compound & space group & case & functional & result & measured \\
\hline
CuSr$_2$LiO$_4$ & P4/mmm & - & B3PW91 & calculated smallest direct gap 2.697 eV & - \\
beta-cristobalite SiO$_2$ & I$\bar{4}$2d & - & HSE06 & calculated smallest direct gap 7.596 eV & SiO2 (P42/mnm): optical gap = 8.75 eV (single crystal, 290 K, optical absorption threshold) \\
Au$_3$RbS$_2$ & P$\bar{3}$m1 & on the lattice of CsAu3S2 & PBEsol & calculated smallest direct gap 1.965 eV & - \\
MgCdHgZnTe4 & Pm & - & evGW0@r²SCAN & calculated smallest direct gap 1.814 eV & - \\
ordered PbSnSeS$_{0.5}$Te$_{0.5}$ & Cm & +2% biaxial strain in the (001) plane & HSE06 & calculated smallest direct gap 0.619 eV; energy relative to the unstrained cell 3.778 meV/atom; mean in-plane stress, positive in tension 0.906 GPa & - \\
ordered Mg$_{0.5}$Cd$_{0.5}$I & P6$_3$/mmc & - & DD-r²SCANH & calculated smallest direct gap 2.905 eV & - \\
TiAuGa & F-43m & on the lattice of HfAuGa & HSE06 & calculated smallest direct gap 1.240 eV & - \\
Sn$_2$ScLiO$_6$ & R3 & on the lattice of LiAlSn2O6 & HSE06 & calculated smallest direct gap 5.039 eV & - \\